Computed values

crystal  symmetry  method  volume [Å³ per atom]  observed
La2MnZnN  P4/mmm  DFT-r2SCAN  21.3  -
monoclinic BiHg4Se2Cl5  P2_1/c, No. 14  r2SCAN+rVV10  28.8  -
orthorhombic Sr3Ag3Ga8  Immm, No. 71  DFT-r2SCAN  20.9  -
cubic Rb2CoF6  Fm-3m, No. 225  r2SCAN+U  16.6  volume 16.82 Å³/atom (diffraction)
trigonal KTlSeO3  P-3m1, No. 164  DFT-r2SCAN  19.5  -
tetragonal Ca2CuAu7  P-4m2, No. 115  DFT-r2SCAN  20.5  -
monoclinic PbIr4S8  C2, No. 5  DFT-r2SCAN  18.2  -
hexagonal Sr2Mn12As7  P-6, No. 174  DFT-r2SCAN  17.5  -
triclinic C21H19P  P1, No. 1  r2SCAN+rVV10  9.3  volume 9.92 Å³/atom (200 K, diffraction)
Y5CuBi3  P-62m  r2SCAN+rVV10  26.4  -
TiZnGa2  P4/mmm  DFT-r2SCAN  14.8  -
monoclinic Ca2Fe2Si2N  C2/m, No. 12  DFT-r2SCAN  16.1  -